At the r2SCAN+rVV10 level, GdBrCl (space group P6_3mc) (remark: the magnetic order is undecided) shows a net magnetic moment μ of 2.7 Bohr magnetons per atom.
According to r2SCAN, the Li-Fe-Rh-Sn compound LiFeRhSn (space group F-43m) has a net magnetic moment μ of 1.0 Bohr magnetons per atom.
At the r2SCAN+rVV10 level, Co2B2O3Se3 (space group P-1) shows a ΔEf of -1.4 eV atom⁻¹.
Experimentally, VTbO4 (I41/amd) has a volume of 13.44 Å³/atom (diffraction). At the r2SCAN level, scheelite VTbO4 (no spin) shows a volume of 12 Å3/atom.
According to r2SCAN+rVV10, FeScSe3 (space group Cmc21) has a ΔEf of -1.1 eV atom⁻¹.
At the r2SCAN level, ScOsO4 (scandium osmium oxide) (space group P2_12_12) shows a shear modulus of elasticity of 86 GPa and a Young's modulus (Y) of 226 GPa.
According to r2SCAN+rVV10, CuPdTe3 (copper palladium telluride) (space group P3m1) (no spin) has a ΔEf of -0.2 eV atom⁻¹.
Experimentally, Cu3Ge (ε1, orthorhombic, Pmmn) has a work function of 4.47 eV (film, epitaxial on c-plane sapphire, average, calibrated against HOPG, KPFM). According to r2SCAN, a (001)-oriented ε1-Cu3Ge surface has an electron work function of 4.6 eV.